1. CsLiNp2Se4 [Cmcm]: r²SCAN+rVV10 average volume per atom 29 Å^3/atom
2. rhombohedral Zr3Ni8Zn [#160]: DFT (r2SCAN) bulk elastic modulus 182 GPa
3. LiTlSe2 [I-42d]: r²SCAN+rVV10 EFG V_zz (Li) 0.008 ×10²¹ V/m², lithium electric field gradient (EFG) asymmetry parameter 0.00, magnitude of C_Q(Li) 0.0080 MHz, Li NQR frequency ν_NQR (highest line) 0.004 MHz, EFG V_zz (Tl) 0.40 ×10²¹ V/m², thallium electric field gradient (EFG) asymmetry parameter 0.00
4. tetragonal Sc5TiAl4 [#123]: DFT (r2SCAN) plasma frequency 2.61 eV, √⟨v_F²⟩ 3.25 ×10⁵ m/s, resistivity–mean free path product (ρλ) 26.1 ×10⁻¹⁶ Ω m², ω_p,min 1.28 eV, max. plasma freq. 3.06 eV, best-axis ρλ 19.3 ×10⁻¹⁶ Ω m²
5. triclinic Rb6U2Mo4O21 [#2]: DFT (r2SCAN) Rb 4p orbital occupancy per atom 6.0, barycentre of the filled part of the Rb 4p band referenced to the valence band edge E_v -8.70 eV, U 6d orbital occupancy per atom 1.7, barycentre of the filled part of the U 6d band referenced to the valence band edge E_v -3.23 eV, U 5f orbital occupancy per atom 2.6, barycentre of the filled part of the U 5f band referenced to the valence band edge E_v -1.70 eV
6. Rh2Te [P-62m]: DFT (r2SCAN) imaginary part of the dielectric constant due to interband transitions at 3 eV 14, imaginary part of the dielectric constant due to interband transitions at 5 eV 7.8
7. monoclinic MgSbS2I [#12]: r²SCAN+rVV10 shifted to the HSE06 gap n(0) 2.72, clamped-ion dielectric permittivity ε(∞) 7.42, refractive index at 589 nm 3.09, birefringence Δn at long wavelengths 0.270, optical anisotropy Δn (589 nm) 0.563, absorption threshold for vertical transitions at α = 1 μm⁻¹ 2.05 eV
8. monoclinic La3Ge2Si4 [#12]: DFT (r2SCAN) EFG V_zz (Ge) -9.68 ×10²¹ V/m², germanium electric field gradient (EFG) asymmetry parameter 0.53, magnitude of C_Q(Ge) 45.9 MHz, Ge NQR frequency ν_NQR (highest line) 7.47 MHz
9. rhombohedral SrAgIn2 [#166]: DFT (r2SCAN) average volume per atom 29 Å^3/atom
10. orthorhombic La3PtSi2 [#62]: DFT (r2SCAN) distance between the nearest platinum and silicon atoms 2.59 Å, distance between the nearest lanthanum and platinum atoms 3.03 Å
11. MgGaVO4 [P41]: hybrid DFT (HSE06) calculated energy gap 3.2 eV
12. monoclinic copper selenite [#12]: r²SCAN+U+rVV10 largest sphere-integrated spin magnetic moment 0.70 Bohr magnetons; vs expt.: CuSeO3 (monoclinic, P21/c): ordered moment = 0.46 μB (for Cu, 1.5 K, neutron diffraction)
13. monoclinic C10H14AgNO6S [#4]: r²SCAN+rVV10 average volume per atom 9 Å^3/atom
14. monoclinic MgCdP2O7 [#5]: r²SCAN+SOC valence-band spin splitting 0.00 meV, conduction-band spin splitting 0.00 meV
15. tetragonal Ti2VFe [#123]: DFT (r2SCAN) average Bader charge of Ti 1.06 e, average Bader charge of V -0.55 e, average Bader charge of Fe -1.58 e
16. Ba2PdAg3In4 [P-4m2]: DFT (r2SCAN) average volume per atom 27 Å^3/atom
17. zircon-type cerium vanadate: hybrid DFT (HSE06) calculated energy gap 2.0 eV; vs expt.: band gap = 1.8 eV (powder, diffuse reflectance)
18. RaAl(BO3)F2 [P63/m]: r²SCAN shifted to the HSE06 gap refractive index perpendicular to the c axis at 589 nm 1.65, n_c(589 nm) 1.61
19. hexagonal NbFeGa [#189]: DFT (r2SCAN) volume dependence of the magnetic moment, ∂ln m/∂ln V 2.78, B 146 GPa
20. Fe2RhCu [I4/mmm]: DFT (r2SCAN) average volume per atom 13 Å^3/atom
21. monoclinic SrFeTeO6 [#5]: r²SCAN+U EFG V_zz (Sr) -4.88 ×10²¹ V/m², strontium electric field gradient (EFG) asymmetry parameter 0.31, magnitude of C_Q(Sr) 36.0 MHz, Sr NQR frequency ν_NQR (highest line) 5.95 MHz, EFG V_zz (Fe) 1.55 ×10²¹ V/m², iron electric field gradient (EFG) asymmetry parameter 0.76
22. triclinic HfTe4Cl6 [#2]: r²SCAN+rVV10 elastic modulus c44 11.5 GPa, elastic modulus c55 13.1 GPa, elastic modulus c66 7.0 GPa, elastic modulus c14 -1.1 GPa, elastic modulus c15 5.9 GPa, elastic modulus c16 -1.2 GPa
23. Zr4RhGa [I422]: DFT (r2SCAN) distance between the nearest rhodium and gallium atoms 2.68 Å, distance between the nearest zirconium and gallium atoms 2.85 Å
24. C19H14O2S3 [P-1]: r²SCAN+rVV10 shifted to the HSE06 gap n(0) 2.01, clamped-ion dielectric permittivity ε(∞) 4.05, refractive index at 589 nm 2.21, birefringence Δn at long wavelengths 0.526, optical anisotropy Δn (589 nm) 0.845, absorption threshold for vertical transitions at α = 1 μm⁻¹ 2.70 eV